DFT results

Within r²SCAN+rVV10, RbLiBeTe2 [Cmme] is found to have a G-modulus of 14 GPa and a Young's modulus of 35 GPa.
Within ensemble Monte Carlo (on r²SCAN's valleys corrected by HSE06, with an input set by hand), MgCd2Se2S [Cmc21] (bands: hse06, direction: fastest, kelvin: 300, field: 100, length: 50, alpha: 1.4) (remark: with an input chosen by hand) is found to have a peak drift velocity vp of electrons of 1.61 10⁷ cm/s, a field required for 90% of maximum electron velocity of 50 kV/cm, an electric field at peak electron drift velocity of 70 kV/cm, a relative decrease in electron velocity between the peak-velocity field and twice that field of 29 %, an electron drift velocity at 100 kV/cm of 1.44 10⁷ cm/s and an average carrier energy for electrons under a 100 kV/cm applied field of 0.627 eV.
MgCN2 [R-3m] was studied in r²SCAN+rVV10, where its B0 equals 109 GPa.
Within r²SCAN+rVV10, wurtzite-stannite Cu2ZnGeS4 is found to have a mean atomic volume of 18.3 Å3/atom.
Hg3Te2Br2 [I2_13] was studied in DD-r²SCANH with spin-orbit coupling, where its offset of the lowest direct gap above the band gap computed with DD-r²SCANH equals 0.05 eV.
CaB2C6 [Fmm2] was studied in r²SCAN+rVV10, where its r2SCAN-BTE κl ∥ a at room temperature equals 79.88 W/m-K, its lattice thermal conductivity along the b axis at room temperature (BTE, r2SCAN) equals 11.06 W/m-K, its κL along c at room temperature (r2SCAN-BTE) equals 68.82 W/m-K, its mean free path above which phonons carry half of the heat at room temperature (Boltzmann transport, r²SCAN) equals 32.5 nm, its average LTC at room temperature excluding isotope scattering, from r2SCAN Boltzmann transport calculations equals 59.90 W/m-K and its four-phonon scattering fraction for heat-carrying modes at room temperature from the Boltzmann transport equation with r2SCAN equals 4.9 %.
Within r²SCAN+rVV10, GaGeS3 [P-31m] is found to have a magnetic moment of 0.00 μ_B/atom.
Within r2SCAN meta-GGA, the (310) surface of AgZnInSe3 [C2221] is found to have an ionisation energy of 5.83 eV.
CaB4O7 [Pmn2_1] was studied in HSE06 hybrid DFT, where its formation energy from the elements equals -2.70 eV/atom. As measured, CaB4O7 (P21/c) has a formation enthalpy of -798.8 kcal/mol, or -2.887 eV/atom (single crystal, 298 K).
Bi2Ge2S5 [Pnma] was studied in G0W0@r²SCAN, where its G0W0 onset of fast impact ionisation for electrons equals 4.4 eV, its onset energy of fast impact ionization for holes (G0W0) equals 3.9 eV, its electron lifetime τ(Ec + 15 eV) from G_0W_0 equals 0.48 fs and its calculated G₀W₀ bandgap Eg entering the impact ionisation rates equals 1.70 eV.
BeB2C2 [Pmmn] was studied in r2SCAN meta-GGA, where its lattice contribution to the thermal conductivity at room temperature, maximized over direction (Boltzmann equation, r2SCAN functional) equals 164.16 W/m-K.
Within phonons alone in PBEsol, at 300 K, ScSnO2 [R-3m] is found to have an electronic mean free path ℓ at room temperature of 17.4 nm.
CuMnCl3 [C2/m] was studied in r²SCAN+U+rVV10, where its calculated direct band gap equals 2.82 eV.
TiNiGa [P-62m] was studied in r²SCAN+rVV10, where its calculated band gap Eg equals 0.00 eV.
Within AMSET without the carriers' screening of phonons (r²SCAN's bands fitted to HSE06's, with spin-orbit coupling), AgZn2InTe4 [I-4] (temperature: 600, bands: hse06, carriers: electrons, doping: 19) is found to have an electron mobility at 600 K (AMSET) of 297 cm²/Vs, an electron mobility μe at 600 K along the second-highest-mobility axis (AMSET) of 300 cm²/Vs, a fraction of electron scattering due to polar phonons in the pure crystal at 600 K of 94 %, an electron POP scattering rate at 600 K (undoped crystal) of 41.3 per ps, an AMSET carrier mobility at an n-type doping level of 10¹⁹ cm⁻³ and T = 600 K of 177 cm²/Vs and an electrical conductivity σ calculated with AMSET for 10¹⁹ cm⁻³ electron doping at 600 K of 284 S/cm.
Within r2SCAN meta-GGA, RaMnPF [P4/nmm] is found to have a magnetic moment of 0.00 μ_B/atom.
The (11-2) surface of titanite-type CaAlTaO5 was studied in r2SCAN meta-GGA, where its γ_surf equals 1.21 J m⁻².
The (02-21) surface of Y3Rh4Hg [R-3m] was studied in r2SCAN meta-GGA, where its γ_surf equals 1.51 J m⁻².
Hg2CdS3 [Cc] was studied in HSE06 hybrid DFT, where its formation energy from the elements equals -0.42 eV/atom.
Within r²SCAN+rVV10, KIn2Sb2 [P6_3/mmc] is found to have a density ρ of 4.82 g cm⁻³, an energy relative to competing phases of 64 meV per atom, an energy of cohesion of 2.68 eV/atom and a DOS(EF) of 0.28 per eV per atom.
Within r²SCAN+rVV10, ScBe3As3 [R-3] is found to have a G-modulus of 60 GPa and a Young's modulus of 144 GPa.
Within Boltzmann equation in r²SCAN, stannite-type CuZn2GaSe4 is found to have a fractional contribution of intermode tunnelling to κph at room temperature from the phonon Boltzmann equation in r2SCAN of 2.00 %, a lattice thermal conductivity anisotropy ratio κ_max/κ_min at room temperature (BTE, r2SCAN) of 1.08, a smallest principal value of the lattice thermal conductivity tensor at room temperature from the Boltzmann transport equation with r²SCAN of 9.17 W/m-K, a mean relative phonon linewidth at room temperature (BTE, r2SCAN) of 1.40 % and a directionally averaged lattice contribution to the thermal conductivity at room temperature (DFT, r2SCAN) of 9.4 W/m-K.
Within r2SCAN meta-GGA, YTaGe [P4/nmm] is found to have a B0 of 112 GPa.
Within r²SCAN with independent particles and HSE06's gap, at 589 nm, ilmenite-type ZnTiO3 [R-3] (gap: HSE06, wavelength: 589, thickness: 500) is found to have a n at 589 nm (for ħω < direct Eg) of 2.255 and a birefringence Δn at 589 nm for a photon energy below the direct gap of 0.160.
α-As2Te3 [C2/m] (temperature: 600, bands: hse06) was studied in Boltzmann transport with scattering in proportion to the density of states (r²SCAN's bands fitted to HSE06's, with spin-orbit coupling), where its thermopower of the undoped material at 600 K with DOS-proportional scattering equals -353 μV K⁻¹.
Within derived from displacements and Berry phases for the dielectric response (r²SCAN+U), RbGdW2O8 [C2/c] is found to have a mean polar phonon frequency of 183 1/cm.
Within r2SCAN meta-GGA, changchengite (BiIrS) is found to have a magnetic moment of 0.00 μ_B/atom.
ScCoGa3 [Pm-3m] was studied in r2SCAN meta-GGA, where its magnetic moment equals 0.06 μ_B/atom.
Within HSE06 hybrid DFT, Ga2AlN3 [Imm2] is found to have a calculated band gap Eg of 3.75 eV. Experiment gives Ga2AlN3 (alloy, P63mc) a band gap of 4.09 eV (film, photoluminescence peak).
Within r2SCAN meta-GGA, Li3Ho5S8 [R-3m] (remark: 4f moments left out) is found to have a magnetic moment of 0.00 μ_B/atom.
Within r2SCAN meta-GGA, SrTi4O9 [Pmmn] is found to have a density ρ of 4.05 g cm⁻³, an energy relative to competing phases of 35 meV per atom and an energy of cohesion of 6.63 eV/atom.
CuAu-ordered InAlAs2 [P-4m2] was studied in HSE06 hybrid DFT, where its mean atomic volume equals 25.5 Å3/atom.